First-principles data

Ag$_{2}$BiGaO$_{4}$ [P$\bar{3}$m1] by DFT (PBEsol) → formation energy -0.9 eV/atom
GaAl$_{2}$P$_{2}$Sb [I$\bar{4}$m2], pressure: 4 GPa by PBEsol on HSE06 bands+SOC → electron mobility at 300 K (mean over directions) 505.2 cm²/(V s), electron mobility at 300 K (in the basal plane) 683.2 cm²/(V s), electron mobility at 300 K (along c) 149.4 cm²/(V s), hole mobility at 300 K (mean over directions) 724.3 cm²/(V s), hole mobility at 300 K (in the basal plane) 870.5 cm²/(V s), hole mobility at 300 K (along c) 432.0 cm²/(V s)
KInS$_{2}$ [I$\bar{4}$m2] by DFT (PBEsol) → long-wavelength refractive index (mean over directions) 2.234
BaIrF$_{6}$ [R$\bar{3}$m] by SevenNet-l3i5 (machine-learned potential) → volume 16 Å³/atom [measured: BaIrF6 (R-3): volume 14.38 Å³/atom (293 K, diffraction)]
HfZrCo$_{4}$ [F$\bar{4}$3m] by DFT (PBEsol) → formation energy -0.4 eV/atom
NbRuSi [P-6m2], +2% biaxial strain in the (10-10) plane by rev-vdW-DF2 → density of states within about 0.2 eV of the Fermi level 0.565 states/eV per atom, mean Fermi velocity 5.007 10⁵ m/s, energy relative to the unstrained cell 12.92 meV/atom, mean in-plane stress, positive in tension 6.488 GPa
RhGaBr$_{6}$ [C2] by rVV10 (remark: doubtful) → hole mass (harmonic mean over directions) 1.708 m_e
NiSbTe [P3m1] by DFT-LDA → density of states within about 0.2 eV of the Fermi level 0.392 states/eV per atom, mean Fermi velocity 8.021 10⁵ m/s
Cd$_{4}$Zn$_{2}$Se$_{5}$Te [P3m1], pressure: 1 GPa by Stillinger-Weber (force field) → volume 26 Å³/atom
ZrNbWPd [Immm], +2% [010] uniaxial strain by DFT (PBEsol) (remark: without LO-TO splitting) → highest zone-center phonon 244 cm-1
ZnIn$_{3}$PTe$_{4}$ [P1] by HSE06 hybrid DFT → density 5.446 g/cm³, mean distance to the nearest neighbour 2.594 Å, lattice constant a 6.161 Å, lattice constant b 7.509 Å, lattice constant c 7.532 Å, mean distance from the P site to its 4 nearest neighbours 2.512 Å
BaSrLa2I10 [C2] by r²SCAN+D3(BJ) (remark: doubtful: it includes the strain energy of another functional's geometry) → formation energy -2.1 eV/atom